DFT results

When CsRb2ReO4 (I-4) (-3.6% uniaxial strain along [110]) is calculated with r2SCANh, the calculated E$_{g}$ is 3.06 eV.
In the lab, unstrained SrNb2O6 (P21/c) shows a band gap of 4.18 eV (powder, UV-vis diffuse reflectance absorption edge). When trigonal SrNb$_{2}$O$_{6}$ (P-31m, No. 162) (-0.8% isotropic strain within the (0001) plane) is calculated with PBEsol, the calculated E$_{g}$ is 3.78 eV.
When trirutile FeTa$_{2}$O$_{6}$ is calculated with PBE0, the calculated E$_{g}$ is 3.19 eV.
When KNbO3 (P4mm) is calculated with HSE06, the calculated E$_{g}$ is 2.95 eV.
We ran LDA on monoclinic Cu$_{2}$In$_{2}$SiGeSe$_{8}$ (C2, No. 5) and found that its calculated E$_{g}$ is 0.75 eV.
We ran rSCAN on tetragonal Ta$_{3}$Pt$_{4}$ (I4/mmm, No. 139) and found that its calculated E$_{g}$ is 0.00 eV.
When orthorhombic In$_{2}$Au$_{4}$SbBi (Fmmm, No. 69) is calculated with HSE06, the calculated E$_{g}$ is 0.00 eV.
Experimentally, unstrained SnSe (Pnma) has a band gap of 0.88 eV (polycrystal, 95% dense, UV-Vis-NIR reflectance). When rock-salt SnSe (Fm-3m) (+1.5% biaxial strain in the (111) plane) is calculated with AM05, the calculated E$_{g}$ is 0.00 eV.
We ran LAK on cubic Hf$_{6}$ScGaN (F-43m, No. 216) and found that its calculated E$_{g}$ is 0.00 eV.
When monoclinic LaMoN$_{3}$ (P2$_{1}$/m, No. 11) (+2% isotropic strain within the (001) plane) is calculated with PBEsol0, the calculated E$_{g}$ is 3.09 eV.
We ran r2SCAN+rVV10 on hexagonal PtIr$_{3}$Ge$_{2}$ (P-6m2, No. 187) and found that its calculated E$_{g}$ is 0.00 eV.
We ran PBEsol on monoclinic In$_{4}$Bi (C2/m, No. 12) and found that its calculated E$_{g}$ is 0.00 eV.
We ran PBEsol+DMFT on monoclinic Ni$_{2}$GaS$_{3}$ (Cm, No. 8) (atomic ordering with Imm2 symmetry) and found that its calculated E$_{g}$ is 0.00 eV.
When tetragonal Ge$_{2}$Sn$_{2}$STe$_{3}$ (P4mm, No. 99) is calculated with HSE06, the calculated E$_{g}$ is 0.44 eV.
We ran rSCAN on tetragonal MnGaGe (P4/nmm, No. 129) (+2.4% isotropic strain within the (001) plane) and found that its calculated E$_{g}$ is 0.00 eV.
When trigonal TaNbSi$_{3}$C$_{5}$ (P3m1, No. 156) (uniaxial [1-100] strain of +1%) is calculated with HSE06, the calculated E$_{g}$ is 0.00 eV.